Calculated properties

delafossite CuAlO$_2$ (space group R-3m) / BLYP (remark: doubtful: it includes the strain energy of another functional's geometry) / formation energy: -2.3 eV/atom
TaNbWAl (space group P4/mmm), (4,4) superlattice / MS-B86bl (remark: doubtful: it includes the strain energy of another functional's geometry) / formation energy: -0.1 eV/atom
Cr$_3$Ge (space group Pm-3n) / DFT (LDA) (remark: doubtful: it includes the strain energy of another functional's geometry) / formation energy: -0.2 eV/atom
Ti6GeSb (space group Amm2), 1 + 1 superlattice / SCAN (remark: doubtful: it includes the strain energy of another functional's geometry) / formation energy: -0.4 eV/atom
NiAuSn$_4$ (space group P4/mmm) / MACE-MPA-0 (machine-learned potential) / formation energy: -0.1 eV/atom
LaRuAl$_3$ (space group Pm-3m) / N12 / formation energy: -0.6 eV/atom
full-Heusler Fe$_2$TiSi / DFT-HSE06 / formation energy: -0.3 eV/atom
AuF$_2$ (space group Immm) / rev-vdW-DF2 / formation energy: -0.8 eV/atom
BiInAsP (space group R3m), 1 + 1 superlattice / DFT-r2SCAN (remark: doubtful: it includes the strain energy of another functional's geometry) / formation energy: 0.1 eV/atom
BaPt$_2$CuAgAu (space group Cccm), (1,1) superlattice / AM05 (remark: doubtful: it includes the strain energy of another functional's geometry) / formation energy: -0.3 eV/atom
Mg$_4$ZnHgAs$_4$ (space group P3m1), (1,1) superlattice / DFT-PBEsol / formation energy: -0.4 eV/atom
Co$_3$Ni (space group P4/mmm) / DFT-HSE06 (remark: doubtful: it includes the strain energy of another functional's geometry) / formation energy: -0.1 eV/atom
HgCu$_2$SbSe$_2$S$_2$ (space group Fmm2), (1,1) superlattice / DFT-PBEsol / formation energy: -0.2 eV/atom
cubic Pt$_3$Al / PET-MAD-S 1.6 (machine-learned potential) / formation energy: -0.7 eV/atom; vs experiment: Pt3Al (P4/mbm): formation enthalpy -280 kJ/mol (quoted from the de Boer 1988 and Pretorius 1991 compilations)
SnPbMg2Se2Te2 (space group P3m1), 2 + 2 superlattice / DFT (LDA) (remark: doubtful: it includes the strain energy of another functional's geometry) / formation energy: -0.6 eV/atom
CuNiAlB2 (space group Cmmm), 2 + 2 superlattice / PET-OMat-S (machine-learned potential) / formation energy: 0.0 eV/atom
ordered Ta$_{0.5}$Nb$_{0.5}$S$_2$ (space group R3m), (2,2) superlattice / HSE06+D3(BJ) / formation energy: -1.3 eV/atom
Pt$_4$Ag$_2$InGa (space group P4/mmm), (1,1) superlattice / DFT-r2SCAN / formation energy: -0.4 eV/atom
pyrite PdSe$_2$ / DFT-r2SCAN / formation energy: -0.3 eV/atom
Hg$_5$ZnS$_2$Te$_4$ (space group P3m1) / WC (remark: doubtful: it includes the strain energy of another functional's geometry) / formation energy: -0.2 eV/atom
LaAg$_2$AlIn (space group I4mm), (3,3) superlattice / DFT-PBEsol / formation energy: -0.3 eV/atom
Au4In4BiSb (space group P-3m1), 2 + 2 superlattice / DFT-r2SCAN / formation energy: -0.1 eV/atom
Y$_6$Ga$_2$CN (space group P4/mmm), (2,2) superlattice / PET-MAD-S 1.6 (machine-learned potential) / formation energy: -0.9 eV/atom
Sb2SSe2, sheet / rev-vdW-DF2 / formation energy: -0.3 eV/atom